Computed values

Cd4S2TeSe (Pm) by Stillinger-Weber (force field) => speed of sound (shear waves, polycrystal) 2.407 km s⁻¹, θD^el 263.3 K
ScIn2Y3Al6N12 (P31m, No. 157) by DFT-PBE => ρ 4.403 g/cc, avg. NN distance rNN 1.980 Å, lattice parameter a 5.869 Å, cell length c 11.02 Å, average distance from In to its 4 nearest neighbors 2.146 Å, average distance from Sc to its 4 nearest neighbors 2.082 Å
HfZr4C2N3 (Cm, No. 8), neutral zirconium monovacancy (V_Zr) (site 1 of 4), 30-atom cell, from the pure elements by PET-OMat-S (machine-learned potential) => defect formation energy 5.15 eV
zinc-blende InAs (F-43m), Mg substituting for In, 25% Mg by RPBE (remark: doubtful: a missing or small moment may come from starting with too little spin, or none) => total spin moment ms of the cell 0.000 μB, maximum site-projected spin moment 0.000 μB
CoN(110) (F-43m, No. 216), 4.5 Å film by PW91 => work function φ 5.13 eV
ordered Mg0.5Zn0.5Cl2, two-dimensional crystal by DFT-HSE06 => theoretical bandgap energy 6.04 eV
SnPtS4 (Imma, No. 74) by SevenNet-0 (machine-learned potential) => Hill shear modulus 14.67 GPa, polycrystalline Young's modulus (Hill) 37.44 GPa
ordered WS0.5Se1.5 (P3m1, No. 156), bismuth-on-tungsten substitution (Bi_W) (next to 3 S and 3 Se), 1 in 8 by r2SCAN+rVV10 => total spin moment ms of the cell 0.998 μB, maximum site-projected spin moment 0.222 μB
PtPdGe2 (Pmn21, No. 31), neutral oxygen in an interstitial position (O_i), 32-atom cell by DFT-PBEsol => maximum displacement of a host atom from its unrelaxed position 0.561 Å
SnSi2Ge3(11-20) (P3m1, No. 156), 8.1 Å film, hydrogen-capped by DFT (LDA) => electron affinity χ 3.23 eV
MgV2O6 (C2/m) by DFT-r2SCAN => mean atomic volume 11.2 Å³/atom; vs measured: volume 11.28 Å³/atom (diffraction)
MgCaO2 (R-3m), (10-10) surface, 5.5 Å film by DFT-PBEsol => surface energy γ 1.93 J/m2
TiNbB2(010) (Amm2, No. 38), 9.8 Å film by DFT-r2SCAN => electronic density of states near the Fermi level (within about 0.2 eV) 0.585 states/eV per atom
ordered W0.5Mo0.5SSe (Cm, No. 8), two-dimensional crystal, 3 layers by DFT-r2SCAN => ionization energy 5.26 eV
ordered Sn0.5Si0.5O2(110) (I41/amd, No. 141), 7.0 Å film by PBE+D3(BJ) => ionization energy 7.85 eV
SnGe2Si21 (Cm) by DFT-PBEsol => mean atomic volume 20.7 Å³/atom
FeNi2(110) (Pmmm, No. 47), 4.0 Å film by DFT-PBEsol => surface energy γ 2.32 J/m2
LaTeF(100) (P4/nmm, No. 129), 8.5 Å film by DFT-HSE06 => electron affinity χ 3.05 eV
FeB-type HfSi(100), 13.7 Å film by DFT (LDA) (remark: doubtful: it includes the strain energy of another functional's geometry) => surface energy γ 2.89 J/m2
Cd2Hg3ZnTe6 (Cm), (010) surface, 6.7 Å film by DFT-r2SCAN => ionization energy 5.38 eV
Ga2AlP2As (Cm), (010) surface, 5.9 Å film by DFT-PBE (remark: doubtful: it includes the strain energy of another functional's geometry) => surface energy γ 0.77 J/m2
Hf2ZrCN2(001) (I4/mmm, No. 139), 6.9 Å film by PBE+rVV10L (remark: doubtful: it includes the strain energy of another functional's geometry) => surface energy γ 1.65 J/m2
ZrPt2Se2S4, two-dimensional crystal by GFN1-xTB (tight binding) (remark: doubtful) => electron effective mass m* 0.81 m0
MnZn4Se5 (R3m, No. 160) by DFT-r2SCAN => net magnetization 0.50 μB/atom